AsB₂Sb [P3m1], ε_biax = -1.6% in the (0001) plane; GGA-PBE; computed minimum direct band gap 1.325 eV
MoS₈W₃, isolated sheet, uniaxially strained in-plane by -1%, normal to a shortest lattice vector; HSE06@PBE; computed minimum direct band gap 2.412 eV
Br₂GeIRb [P4/mmm], pressurized to 2 GPa; HSE; computed minimum direct band gap 0.338 eV
smithsonite (CO₃Zn) [R3̄c]; HSE06@PBE; computed minimum direct band gap 6.898 eV
Ag2ZnSnS4 [I-42m], +3.6% shear strain between [110] and [001]; GGA-PBEsol (remark: doubtful: the gap is so narrow that the bands may be crossed or inverted); computed minimum direct band gap 0.088 eV
As₃Ga₂In₃P₂ [R3m]; HSE; computed minimum direct band gap 0.664 eV
Ge₅Si₁₁ [Pm], ε_biax = +2% in the (010) plane; r²SCAN; computed minimum direct band gap 0.605 eV
BaO₆SrTiZr [Pmm2], ε_biax = +4.5% in the (001) plane; HSEsol; computed minimum direct band gap 3.975 eV
O₄SiSn [Cmmm], pressurized to 8 GPa; HSE; computed minimum direct band gap 4.080 eV
BN₂Sc [R3m], cell parameters taken from GaBN₂; HSE03; computed minimum direct band gap 3.882 eV
SnSi11 [C2], on the lattice of GeSi11; GFN1-xTB (tight binding); computed minimum direct band gap 0.418 eV
LiBiGe2O6 [P4/mmm]; HSE06+D3(BJ); computed minimum direct band gap 3.389 eV
BaMgS₂ [R3̄m]; GW (G0W0 from PBE); computed minimum direct band gap 3.865 eV
WSSe, sheet, -0.75% biaxial strain in its plane; HSE; computed minimum direct band gap 2.480 eV
GaAl2N3 [Cm], +3% uniaxial strain along [100]; HSE06@PBE; computed minimum direct band gap 4.231 eV; vs lab value: GaAl2N3 (alloy, P63mc): band gap = 4.87 eV (film, optical transmittance and reflectance)
HfO₆Pb₂Zr [P4mm]; HSE06@PBE; computed minimum direct band gap 3.713 eV
AgO₄Re [I4₁/a], under biaxial strain of +3.6% in the (100) plane, other dimensions fixed; GGA-PBEsol; computed minimum direct band gap 2.135 eV
4H-CSi [P6₃mc], starting from the P63mc structure; GGA-PBEsol; computed minimum direct band gap 3.239 eV; vs lab value: CSi (cubic, F-43m): smallest direct gap = 6.0 eV (300 K)
rutile O₂Sn [P4₂/mnm]; HSE; computed minimum direct band gap 2.359 eV; vs lab value: band gap = 3.6 eV (bulk)
MgO₂Zn [P3m1]; HSE06+D3(BJ); computed minimum direct band gap 3.499 eV; vs lab value: MgO2Zn (alloy, P63mc): band gap = 4.5 eV (film)
ClLi₄P [R3̄m]; GW (G0W0 from PBE); computed minimum direct band gap 1.923 eV
KLiTe [P4/nmm], under biaxial strain of +3% in the (001) plane, other dimensions fixed; rev-vdW-DF2; computed minimum direct band gap 2.058 eV
SSeZn₂ [P3m1], pressurized to 2 GPa; GGA-PBE; computed minimum direct band gap 1.686 eV
ClIIn₂ [Amm2]; LDA (VWN); computed minimum direct band gap 1.159 eV